wurtzite zinc(II) sulfide (10-10) [P63mc], 6.6 Å film by GGA-PBEsol -> EA 3.61 eV; vs measured: ZnS (phase not stated): electron affinity = 4 eV
NaLiBa2Pd2H6 [P-3m1] by r2SCAN meta-GGA -> calculated E_gap 1.64 eV
LaYTe6 [Amm2], sheet, 1 layer by PBE+D3(BJ) (remark: doubtful) -> cleavage energy 0.44 J/m2
ordered Sn0.125Si0.875C [Pm] by HSE06 hybrid DFT -> calculated widest band gap in the vicinity of the Fermi level 2.418 eV, calculated E_gap (HOMO-LUMO) 2.418 eV
BiSc3Se2Te4 [Pm] by GGA-PBE -> mean atomic volume 31.6 Å3/atom
GaAl2P3 (11-20) [P3m1], 9.6 Å film by GGA-PBEsol -> EA 4.70 eV
InTiF4 (110) [P-43m], 7.3 Å film by GGA-PBEsol -> largest atomic spin magnetic moment 0.855 Bohr magnetons
Li3Al2 [R-3m] by r2SCAN meta-GGA (remark: doubtful: it includes the strain energy of another functional's geometry) -> formation energy from the elements -0.19 eV per atom
In2Ga9GeAs12 [P3m1], middle pair by r2SCAN meta-GGA -> unit-cell edge length a 8.145 Å, length of lattice vector c 20.00 Å, minimum Ge–Ge separation 5.740 Å
GeSSe [P3m1], sheet, 4 layers by PBE+D3 (remark: doubtful) -> work function 5.94 eV
BiSbSeTe2 [C2/m] by r2SCAN+rVV10 (remark: doubtful: it includes the strain energy of another functional's geometry) -> formation energy from the elements -0.27 eV per atom
GaAlP2 [P-4m2], Si substituting for Ga, 1 in 8 by r2SCAN+D3(BJ)-ATM (remark: doubtful) -> substitutional energy 1.64 eV
Al8Te4SeS3, sheet by GGA-PBEsol (remark: doubtful) -> ionisation energy 4.92 eV
ordered Zr0.5Ti0.5Si2 [Amm2], neutral Si vacancy (V_{Si}) (site 3 of 4), 54-atom cell by r2SCAN meta-GGA -> average DOS within approximately ±0.4 eV of the Fermi level 0.248 states/eV per atom
Hf2VRh [P4/mmm], (110) surface, 4.5 Å film by GGA-PBE -> average DOS within approximately ±0.2 eV of the Fermi level 1.134 states/eV per atom
bridgmanite (MgSiO3) [Pnma] by SevenNet-0+D3(BJ) (machine-learned potential) -> mean atomic volume 8.1 Å3/atom; vs measured: volume = 8.13 Å³/atom (diffraction)